Q: What does DFT (r2SCAN) give for hcp Y (space group P63/mmc)?
A: The density of states within about 0.2 eV of the Fermi level is 1.808 states/eV per atom and the mean Fermi velocity is 2.833 10⁵ m/s.

Task: estimate the BLYP result for Ti3AlO6 (space group R3) (remark: doubtful: it includes the strain energy of another functional's geometry).
Answer: formation energy -3.12 eV per atom

Q: What does SCAN give for Pb substituting for Ga (next to 4 Bi) in InGa2SbBi2 (space group P3m1) (1 in 8)?
A: The density of states within about 0.4 eV of the Fermi level is 0.157 states/eV per atom.

Q: What does DFT (PBE) give for neutral N_i in tetragonal Co3S4 (tricobalt tetrasulfide) (space group I4_1/amd) (Co-rich limit, 28-atom supercell) (remark: doubtful)?
A: The formation energy is 2.25 eV.

Q: What does DFT (PBEsol) give for Y2Al2GeSi (space group Amm2)?
A: The bulk modulus is 92 GPa.

Task: estimate the DFT (PBE) result for a (001)-oriented orthorhombic WMo2 surface (space group Fmmm) (film thickness 19.9 Å).
Answer: density of states within about 0.2 eV of the Fermi level 0.713 states/eV per atom

Task: estimate the r2SCAN+rVV10 result for LaCu2Ge2 (space group I4/mmm).
Answer: density of states within about 0.2 eV of the Fermi level 0.275 states/eV per atom

Task: estimate the hybrid DFT (HSE06) result for orthorhombic FeTaO4 (iron(III) tantalate) (space group Cmcm).
Answer: magnetic moment 0.83 μB per atom

Q: What does DFT (PBEsol) give for a (11-20)-oriented rhombohedral AuAgI2 surface (space group R3m) (film thickness 6.8 Å) (remark: doubtful: the cells may differ in a second way, such as a distortion that only some of them made, so their differences needn't come from the stated change)?
A: The surface energy is 0.01 J/m².

Q: What does HSEsol give for a (111)-oriented antifluorite potassium sulphide surface (film thickness 8.6 Å)?
A: The electron affinity is 1.03 eV.

Task: estimate the DFT (PBE) result for tetragonal PtZnO2 (space group P4/nmm) (remark: doubtful).
Answer: hole mass (harmonic mean over directions) 2.771 m_e

Q: What does HSE06@PBE give for monoclinic ZrGe2Si3N8 (space group Pm)?
A: The calculated band gap is 3.91 eV.

Task: estimate the PET-OMat-S+D3(BJ) (machine-learned potential) result for a neutral W-on-Mo antisite in WMoSSe3 (space group P3m1) (24-atom cell, from the pure elements).
Answer: formation energy 0.29 eV

Task: estimate the DFT (r2SCAN) result for a neutral Pt-on-Ge antisite (9-fold site) in ZrPtGe2 (space group Pmn21) (32-atom cell, from the pure elements) (remark: doubtful: it includes the strain energy of another functional's geometry).
Answer: formation energy -0.34 eV

Q: What does DFT (PBE) give for a (110)-oriented tetragonal RuNiGe2 surface (space group P4/mmm) (film thickness 8.6 Å)?
A: The work function is 4.58 eV.

Task: estimate the DFT (r2SCAN) result for a (010)-oriented orthorhombic Al3NPAs surface (space group Imm2) (film thickness 5.5 Å).
Answer: electron affinity 4.57 eV

Q: What does PET-OMat-S (machine-learned potential) give for tetragonal Cs2SnBr2I4 (space group I4/mmm)?
A: The volume is 46.1 Å³ per atom.

Task: estimate the PBE0 result for cubic perovskite CsHgF3 (space group Pm-3m).
Answer: calculated band gap 3.13 eV

Task: estimate the DFT (PBEsol) result for a (11-20)-oriented L11 CoPt surface (space group R-3m) (film thickness 6.7 Å).
Answer: work function 4.89 eV

In experiments on WS2 (R3m), the optical gap is 2.0 eV (nanostructure, 1 layer, 295 K, photoluminescence).
Task: estimate the HSE06@PBE result for a sheet of 3R-WS2 (space group R3m) (1 layer).
Answer: calculated band gap 2.47 eV

Q: What does PET-OMAD-S (machine-learned potential) give for alpha2-Ti3Ga?
A: The formation energy is -0.35 eV per atom.

Q: What does DFT (PBE) give for Hg_In (site 3 of 3) in rhombohedral ordered In1.5Al0.5O3 (space group R3) (1 of 12 replaced)?
A: The substitution energy is 4.61 eV.

Q: What does DFT (r2SCAN) give for a (11-20)-oriented trigonal GaAlNAs surface (space group P3m1) (film thickness 3.6 Å) (remark: doubtful: it includes the strain energy of another functional's geometry)?
A: The surface energy is 0.21 J/m².

As measured, bulk KBiS2 (alloy, Fm-3m) has a band gap of 1.23 eV (diffuse reflectance).
Q: What does DFT (r2SCAN) give for a (10-10)-oriented β-potassium bismuth sulfide surface (film thickness 3.6 Å) (remark: doubtful: the gap is so narrow that the bands may be crossed or inverted)?
A: The calculated smallest direct gap is 0.404 eV.

Q: What does CHGNet 0.3.0 (machine-learned potential) give for rhombohedral LaYCo2O6 (space group R32) (remark: doubtful: the cell and its end members may not have kept one structure)?
A: The energy of mixing from LaCoO3 and YCoO3 in the R-3c structure is 7.534 meV/atom.

Task: estimate the DFT (LDA) result for neutral V_Mo (next to 6 S) in trigonal ordered MoS1.5Se0.5 (space group P3m1) (calculated in a cell of 24 atoms).
Answer: net spin moment of the cell 0.000 μB and largest spin moment on one atom 0.000 μB

Q: What does DFT (PBEsol) give for a (110)-oriented cubic Li3Cd surface (space group Fm-3m) (film thickness 9.3 Å)?
A: The surface energy is 0.66 J/m².

Q: What does DFT (r2SCAN) give for Si_Bi in hexagonal BiTaN2S (space group P-6m2) (1 of 6 replaced)?
A: The density of states within about 0.4 eV of the Fermi level is 0.097 states/eV per atom.

Q: What does DFT (PBE) give for a (100)-oriented orthorhombic FeCoB2 surface (space group Pmn2_1) (film thickness 7.5 Å)?
A: The density of states within about 0.2 eV of the Fermi level is 0.606 states/eV per atom, the spin polarisation near the Fermi level is -50.09 % and the largest spin moment on one atom is 1.935 μB.

Q: What does DFT (PBE) give for a (100)-oriented tetragonal ordered Ga0.6Al0.4Sb surface (space group I-4m2) (film thickness 6.6 Å)?
A: The mean distance to the nearest neighbour is 2.689 Å, the distance between the film's outermost nuclei is 4.946 Å and the shortest distance between two atoms is 2.676 Å.

Q: What does DFT (r2SCAN) give for neutral V_O (6-fold site) in tetragonal Sr2ZnMoO6 (space group I4/m) (calculated in a cell of 30 atoms) (remark: doubtful)?
A: The largest spin moment on one atom is 0.474 μB.

Q: What does PBE+D3(BJ) give for a two-dimensional structure of rhombohedral NbS2 (niobium disulphide) (space group R-3m) (4L)?
A: The mean distance to the nearest neighbour is 2.467 Å, the height between the outermost atoms is 20.97 Å and the mean spacing of the layers is 5.952 Å.